Calculated properties

With r2SCAN meta-GGA, we obtain for RhAu3Sn6 (P21/c) a states at Fermi level with spin-orbit coupling of 0.39 per eV per atom.

Calculations on SrPdZnGa (R3m) with r2SCAN meta-GGA yield an interband ε2 (3 eV) of 3.5 and an interband ε2 (5 eV) of 4.7.

With HSE06 hybrid DFT, we obtain for K5HCl4 (R-3m) a calculated least direct gap of 5.33 eV and a calculated band gap with spin-orbit coupling of 4.70 eV.

With r2SCAN meta-GGA, we obtain for Pd6Cu3In (P21/m) a states at the Fermi level per eV per atom of its element (Pd 4d) of 0.25, a states at the Fermi level per eV per atom of its element (Cu 3d) of 0.16, a states at the Fermi level per eV per atom of its element (In 5s) of 0.072 and a states at the Fermi level per eV per atom of its element (In 5p) of 0.24.

Calculations on SrMgBe2F8 (C2/m) with r2SCAN shifted to the HSE06 gap yield an onset of direct absorption at 1 per μm of 9.84 eV, a calculated onset above band gap of 0.63 eV, an onset of direct absorption at 10 per μm of 10.50 eV, a direct absorption at 589 nm of 0.00 per μm and an efficiency of an ideal solar cell 0.5 μm thick by direct absorption of 0.0 %.

With r2SCAN+rVV10, we obtain for FeVTe2 (P21/c) an energy above hull of 49 meV/atom, a cohesive energy of 4.08 eV/atom, a density of 6.32 g/cm³ and a formation energy with spin-orbit coupling of -0.354 eV/atom.

Calculations on Mg5Pd (P-62m) with r2SCAN meta-GGA yield a resistivity times mean free path along worst axis of 11.0 ×10⁻¹⁶ Ω m².

Calculations on CoTiNbO6 (P42nm) with r2SCAN+U yield an electron mass (in the ab plane) of 1.2 m_e and an electron mass (along c) of 0.90 m_e.

Calculations on Ta4FeRh (P4/mcc) with r2SCAN meta-GGA yield a states at the Fermi level per eV per atom of its element (Ta 5d) of 0.67, a states at the Fermi level per eV per atom of its element (Fe 3d) of 0.55 and a states at the Fermi level per eV per atom of its element (Rh 4d) of 0.24.

With r2SCAN meta-GGA, we obtain for ScAg2In (Fm-3m) an electrons per atom (filled shells, Sc 3d) of 1.9, a band centre from the Fermi level (filled shells, Sc 3d) of -1.93 eV, an electrons per atom (filled shells, Ag 4d) of 9.7, a band centre from the Fermi level (filled shells, Ag 4d) of -5.40 eV, an electrons per atom (filled shells, In 5s) of 1.3 and a band centre from the Fermi level (filled shells, In 5s) of -6.27 eV.

Calculations on Ti4GaAl (C2/m) with r2SCAN meta-GGA yield a reflectance (450 nm) of 54 %, a reflectance (550 nm) of 55 %, a reflectance (633 nm) of 54 % and a reflectance (650 nm) of 54 %.

Calculations on C4H18Ca2Cl4O8 (P21/c) with r2SCAN+rVV10 yield a mean electron mass of 0.78 m_e.

With r2SCAN meta-GGA, we obtain for ScRh2Ga3 (Cmcm) a states at the Fermi level per eV per atom of its element (Sc 3d) of 0.53, a states at the Fermi level per eV per atom of its element (Rh 4d) of 0.37, a states at the Fermi level per eV per atom of its element (Ga 4s) of 0.036 and a states at the Fermi level per eV per atom of its element (Ga 4p) of 0.23.

Calculations on Sc2Cu4Ga3 (Cmce) with r2SCAN meta-GGA yield a unscreened plasma energy of free electrons of 3.97 eV, a least unscreened plasma energy over polarisations of 3.40 eV, a lowest plasmon of 14.16 eV, a plasmonic quality −ε1/ε2 at 633 nm of 0.67, a sunlight absorbed by an opaque piece of 34 % and a daylight through a 10 nm film of 36 %.

Calculations on C7H14ClNS2Sn (P-1) with r2SCAN+rVV10 yield an energy above hull of 161 meV/atom, a cohesive energy of 4.12 eV/atom, a density of 1.93 g/cm³ and a formation energy with spin-orbit coupling of -0.185 eV/atom.

Calculations on Ag3IBr2 (Imm2) with HSE06 hybrid DFT yield a calculated band gap of 2.37 eV.

With r2SCAN meta-GGA, we obtain for HfTiMnIr (F-43m) an elastic constant (C11) of 394 GPa, an elastic constant (C12) of 120 GPa and an elastic constant (C44) of 81.8 GPa.

With r2SCAN meta-GGA, we obtain for C14 Laves phase CsNa2 a volume of 58.5 Å³/atom.

Calculations on dilithium tartrate (C4H4Li2O6) (P21/c) with r2SCAN+rVV10 yield a hole mass (at 10° from the normal to the bc plane) of 4.7 m_e, a hole mass (along b) of 8.3 m_e and a hole mass (at 10° from c) of 17 m_e.

With r2SCAN meta-GGA, we obtain for BaSiB2Se6 (P1) a gap slope with pressure of -66.1 meV/GPa, a calculated gap slope with log volume of 2.71 eV, a calculated least direct gap slope with log volume of 2.67 eV and a hydrostatic bulk modulus of 40.9 GPa.

Calculations on CaY3Pt2 (Pmc21) with r2SCAN meta-GGA yield a nearest neighbours (Y–Pt) of 2.85 Å and a nearest neighbours (Ca–Pt) of 2.94 Å.

Calculations on ZrFeCoGe2 (I-4m2) with r2SCAN meta-GGA yield an electrons per atom (filled shells, Zr 4d) of 3.2, a band centre from the Fermi level (filled shells, Zr 4d) of -2.58 eV, an electrons per atom (filled shells, Fe 3d) of 6.7, a band centre from the Fermi level (filled shells, Fe 3d) of -3.22 eV, an electrons per atom (filled shells, Co 3d) of 7.9 and a band centre from the Fermi level (filled shells, Co 3d) of -2.47 eV.

With r2SCAN meta-GGA, we obtain for Ca2PtZn (P4/mmm) an interband ε2 (0.5 eV) of 16, an interband ε2 (0.75 eV) of 13, an interband ε2 (1 eV) of 14, an interband ε2 (1.25 eV) of 36, an interband ε2 (1.5 eV) of 22 and an interband ε2 (2 eV) of 9.9.

With r2SCAN meta-GGA, we obtain for BaSr2CuF8 (P-1) an effective density of valence states at 300 K of 8.1e+20 per cm³, a distance to the next valence band of its spin of 0.24 eV and a distance to the valence top of the other spin of 0.11 eV.

Calculations on Sr2Sn2Bi (P4/mbm) with r2SCAN+rVV10 yield an energy of formation of -0.73 eV/atom.

Calculations on C32H16Cl2N8Sn (P-1) with r2SCAN+rVV10 yield an electrons per atom (filled shells, Sn 5s) of 0.8, a band centre from the valence band top (filled shells, Sn 5s) of -9.63 eV, an electrons per atom (filled shells, Sn 5p) of 1.2, a band centre from the valence band top (filled shells, Sn 5p) of -5.54 eV, an electrons per atom (filled shells, C 2p) of 2.7 and a band centre from the valence band top (filled shells, C 2p) of -5.58 eV.

Calculations on ScRu4Ga3 (Pmmm) with r2SCAN meta-GGA yield an electrons per atom (filled shells, Ga 4p) of 2.1 and a band centre from the Fermi level (filled shells, Ga 4p) of -3.57 eV.

Experiment gives V3Si (Pm-3n) a plasma energy of 3.4 eV (Drude fit to optical constants). With r2SCAN meta-GGA, we obtain for A15 V3Si (Pm-3n) a unscreened plasma energy of free electrons of 3.46 eV, a sunlight absorbed by an opaque piece of 38 %, a daylight through a 10 nm film of 15 % and a mean interband ε2 from 800 to 2500 nm of 46.

Calculations on Y6Ru5Au (Immm) with r2SCAN meta-GGA yield an electrons per atom (filled shells, Y 4d) of 2.0, a band centre from the Fermi level (filled shells, Y 4d) of -1.85 eV, an electrons per atom (filled shells, Ru 4d) of 7.5, a band centre from the Fermi level (filled shells, Ru 4d) of -1.47 eV, an electrons per atom (filled shells, Au 5d) of 9.5 and a band centre from the Fermi level (filled shells, Au 5d) of -5.13 eV.

Calculations on Am2(CN2)Cl2 (C2/m) with r2SCAN meta-GGA yield a nearest neighbours (C–N) of 1.23 Å, a nearest neighbours (Am–N) of 2.57 Å and a nearest neighbours (Am–Cl) of 2.97 Å.

Calculations on Sr3LaMn4O12 (P-42m) with r2SCAN+U yield an electrons per atom (filled shells, O 2p) of 5.1 and a band centre from the Fermi level (filled shells, O 2p) of -3.12 eV.

With r2SCAN meta-GGA, we obtain for Lu2Ni3B6 (Cmmm) an interband ε2 (0.5 eV) of 45, an interband ε2 (0.75 eV) of 37, an interband ε2 (1 eV) of 33, an interband ε2 (1.25 eV) of 35, an interband ε2 (1.5 eV) of 30 and an interband ε2 (2 eV) of 19.